Calculated properties

LaZn3As3 in Pnma was studied in r2SCANh, where its formation enthalpy equals -0.76 eV atom⁻¹.
Within r²SCAN, the chlorine interstitial (Cl_i) in 211 MAX phase Zr2AlC (remark: with one Al atom pushed out of its site) is found to have an effective volume of one added chlorine atom of 1.7 Å^3.
Within r2SCAN+rVV10, D022 niobium trialuminide (112) is found to have a surface energy γ of 2.02 J/m².
La2Pd6P3 (11-20) in P-62m was studied in PBEsol, where its surface energy γ equals 1.29 J/m².
Within r²SCAN, Sr8GaAl11O24Se2 (101) in P-4 (remark: may be polar) is found to have a surface energy γ of 1.26 J/m².
Mg2RhAg in P4/mmm was studied in r²SCAN, where its formation enthalpy equals -0.38 eV atom⁻¹.
Within the study of a defect (r2SCAN, against HSE06's band edges), the copper interstitial (Cu_i) in ordered Ge0.5Si0.5O2 in P3_121 is found to have a defect formation energy at mid-gap under the most favorable growth conditions of 1.32 eV and an interstitial formation energy at mid-gap (elemental reference) of 1.32 eV.
Hf5Sn2 (10-17) in R-3m was studied in r²SCAN, where its surface energy γ equals 1.45 J/m².
Mg8ZnN6 (11-20) in P6_3/mcm was studied in r²SCAN, where its E_vac − E_VBM equals 3.35 eV.
Within r²SCAN, Ti16Ge2Si14B in P1 (spin-restricted) is found to have a formation enthalpy of -0.71 eV atom⁻¹.
LiZn2AlSe4 in I-42m was studied in HSE06, where its calculated minimum direct band gap equals 3.16 eV.
Within RPA, on RPBE's structures, Zr3ZnO (001) in Cmcm (sites: 1) is found to have a H adsorption energy (RPA) of -1.37 eV.
Mg3Ga2Se6 in R3 was studied in G0W0@r2SCAN (with r2SCAN's spin-orbit coupling added), where its calculated minimum direct band gap (G0W0+SOC) equals 3.00 eV and its calculated difference between the direct and fundamental band gaps (G0W0+SOC) equals 0.00 eV.
Nickel on the aluminum site (Ni_Al) in ordered Ga0.75Al0.25N in Cm was studied in r2SCAN, against HSE06's band edges, where its donor ionisation energy (E_C − E_D) equals 3.25 eV, its acceptor energy level E_A measured from the top of the valence band equals 2.26 eV and its ionisation energy of the defect's deepest level with respect to the closer band edge equals 1.46 eV.
Within derived from a search for surface states (r2SCAN), SrTeO3 (strontium tellurite) in P2_1/m is found to have a bulk bandgap retention at the surface with a semilocal functional of 98 %.
Ca8MgZnFe6Si16O48 in C2 was studied in r2SCAN+U (remark: the magnetic order is undecided), where its maximum on-site magnetic moment equals 3.48 μB, its spontaneous magnetization equals 0.10 T and its ferromagnetic stabilization energy relative to the lowest competing magnetic order equals -1 meV per magnetic atom.
CuInSiSe4 in I-4 was studied in r2SCAN+rVV10, where its K_0 equals 45 GPa.
Gd3V2N6 in I4/mmm was studied in r²SCAN, where its ρ_calc equals 7.94 g/cm3, its energy above the convex hull of competing phases equals -69 meV atom⁻¹, its cohesive energy (E_coh) equals 6.09 eV atom⁻¹ and its density of states at the Fermi level equals 0.21 per eV per atom.
Mg2In2S5 in P-3m1 was studied in HSE06, where its formation enthalpy equals -1.08 eV atom⁻¹.
Na2AgSb in Cmcm was studied in an optimally tuned hybrid with spin-orbit coupling, where its calculated energy gap equals 1.23 eV.
LaZn4 in Cmcm was studied in r²SCAN, where its formation enthalpy equals -0.38 eV atom⁻¹. As measured, it has a formation enthalpy of -162 kJ/mol (give or take 0.031, at 298 K, by solution calorimetry in tin).
GdBiSe3 in Pnma was studied in HSE06, where its calculated energy gap equals 2.04 eV.
Within G0W0 with spin-orbit coupling, Ba8As5Cl in I-4 is found to have a calculated energy gap of 1.87 eV.
Sc4P3Te in R-3m was studied in r²SCAN, where its K_0 equals 92 GPa.
Ca2MnTaO6 in P2_1/m was studied in HSE06, where its formation enthalpy equals -2.84 eV atom⁻¹.
Germanium on the phosphorus site (Ge_P) in GaAl2P3 in Cc was studied in the study of a defect (r2SCAN, against HSE06's band edges, with one trapped carrier's self-interaction removed), where its defect formation energy at mid-gap under the most favorable growth conditions equals 1.11 eV and its defect formation energy at mid-gap on the lowest-energy site under the most favorable growth conditions equals 0.95 eV.
Within r2SCAN+rVV10, Zn3BeS4 in R3m is found to have a ρ_calc of 3.82 g/cm3, an energy above the convex hull of competing phases of 35 meV atom⁻¹ and a cohesive energy (E_coh) of 3.65 eV atom⁻¹.
Ta2PtS7 in C2/m was studied in r2SCAN+D4, where its mean atomic volume equals 20.0 Å3/atom.
Within r2SCAN+rVV10, Zr3GaN in Cmcm is found to have a Wulff shape elongation of 1.05, a flatness of the Wulff construction of 1.028, a dominant facet family's share of the equilibrium crystal shape (ECS) area of 31 %, an area-weighted mean surface energy from the Wulff construction of 2.21 J/m², an E_f of a 5 nm nanoparticle of -0.927 eV atom⁻¹ and a particle sphericity from the Wulff construction of 0.94.
Within r²SCAN, RuIr8As23 (001) in Pm (remark: may be polar) is found to have a surface energy γ of 1.25 J/m².
ZnInGeAs3 in Cm was studied in HSE06, where its calculated minimum direct band gap equals 0.31 eV and its calculated band-gap energy (incl. SOC) equals 0.24 eV.
Within HSE06, Ba3Ir(CN)3 in P6_3/m is found to have a calculated minimum direct band gap of 1.74 eV and a calculated band-gap energy (incl. SOC) of 1.15 eV.